Calculated properties

rhombohedral MoSi4C5 in R3m by GFN1-xTB (tight binding) -> average volume per atom 12 Å³ per atom
Ti3Ir in Immm by SevenNet-0 (machine-learned potential) -> Voigt–Reuss–Hill shear modulus 33.38 GPa, VRH Young's modulus 94.01 GPa, relative energy E_rel (reference: Pm-3n structure) 47.71 meV/atom, Poisson's ratio (Hill) 0.408, longitudinal sound velocity vl (polycrystalline) 4.979 km/s, isotropic aggregate VS 1.962 km/s
trigonal Ti3Br2Cl4 in P3m1, using the Zr3Br2Cl4 cell parameters by GW (G₀W₀@HSE06) -> calculated band-gap energy 1.0 eV
rhombohedral FeMgF6 in R-3 by r²SCAN -> calculated band-gap energy 0.0 eV
Co2Cu3Pt3 in Pm by EAM (force field) -> softest optical mode frequency at q = 0 (negative if unstable) 73.32 1/cm
orthorhombic CoY in Cmcm by GGA-PBEsol -> mean density of states in a window of roughly ±0.2 eV centred on EF 1.037 states/eV per atom, average vF 1.650 10⁵ m/s, Voigt–Reuss–Hill shear modulus 30.89 GPa, VRH Young's modulus 81.89 GPa, Poisson's ratio (Hill) 0.326, longitudinal sound velocity vl (polycrystalline) 4.326 km/s
rhombohedral AlCdPTe in R3m by GGA-PBEsol -> electron band mass 0.11 m_0
SnGaCl5 in Immm by optB88-vdW -> calculated minimum direct energy gap 2.000 eV
trigonal Sn2Zr3HfAs2 in P3m1 by GGA-PBEsol -> softest optical mode frequency at q = 0 (negative if unstable) 73.14 1/cm
cubic TaZrSr2O6 in Fm-3m, [110] axis strained uniaxially by -1.5% by PET-OMat-S (machine-learned potential) -> average volume per atom 14 Å³ per atom
monoclinic AlScLu2O6 in C2/m by rev-vdW-DF2 -> directionally averaged hole effective mass (harmonic mean) 1.235 m_0
tetragonal AuMn3N in P-4m2 by LDA -> net spin moment 0.0 μB per atom
orthorhombic Al4CO4 (aluminium tetraoxycarbide) in Cmc21, [100] axis strained uniaxially by -1% by MACE-MPA-0 (machine-learned potential) -> average volume per atom 13 Å³ per atom; vs experiment: unstrained Al4CO4 (Cmc21): volume 12.46 Å³/atom (diffraction)
chalcopyrite CuBSe2 in I-42d, at 3 GPa by MS-PBEl -> directionally averaged hole effective mass (harmonic mean) 0.433 m_0
monoclinic Bi2WO6 (bismuth tungsten oxide) in C2/m, [010] axis strained uniaxially by -1.5% by optB88-vdW -> calculated band-gap energy 2.0 eV
rhombohedral AlInO3 in R3c, -1.5% (0001) biaxial strain by HSE -> calculated band-gap energy 4.3 eV